tetragonal CsPb2Cl5: calculated and measured properties

### Band gap
| source | value | notes |
|---|---|---|
| r²SCAN+rVV10 | 4.21 eV | calculated |
| GLLB-SC | 6.17 eV | calculated |
| PBE0 | 5.52 eV | calculated |
| DFT (r2SCAN) | 4.26 eV | calculated |
| hybrid DFT (HSE06) | 4.79 eV | calculated |
| DD-RSH-CAM with spin-orbit coupling | 5.19 eV | calculated |
| DFT (PBE) | 3.84 eV | calculated |
| PBE+D3(BJ) | 3.84 eV | calculated |
| DFT (PBEsol) | 3.69 eV | calculated |
| expt. | 4.46 eV | optical gap, powder, diffuse reflectance onset |
| expt. | 4.27 eV | optical gap, from a direct Tauc plot, at an unstated temperature, by optical absorption, on a thin single-crystal plate |
| expt. | 4.27 eV | optical gap, tetragonal layered, optical absorption |

### Lattice constant a
| source | value | notes |
|---|---|---|
| DFT (PBEsol) | 8.005 Å | calculated |
| expt. | 8.13 Å | powder XRD |
| expt. | 8.107 Å | 223 K, diffraction |

### Bulk modulus
| source | value | notes |
|---|---|---|
| r²SCAN+rVV10 | 20.7 GPa | calculated |
| expt. | 13.1 GPa | tetragonal layered, single crystal, 300 K, high-pressure single-crystal X-ray diffraction |

### Lattice constant c
| source | value | notes |
|---|---|---|
| DFT (PBEsol) | 14.76 Å | calculated |
| expt. | 14.767 Å | powder XRD |
| expt. | 14.698 Å | 223 K, diffraction |
| expt. | 14.749 Å | tetragonal layered, single crystal, 300 K, single-crystal X-ray diffraction |

### Volume
| source | value | notes |
|---|---|---|
| SevenNet-0+D3(BJ) (machine-learned potential) | 30.52 Å³/atom | calculated |
| DFT (PBE) | 32.82 Å³/atom | calculated |
| r²SCAN+rVV10 | 29.6 Å³/atom | calculated |
| DFT (r2SCAN) | 31.18 Å³/atom | calculated |
| DFT (PBEsol) | 29.56 Å³/atom | calculated |
| expt. | 30.19 Å³/atom | 223 K, diffraction |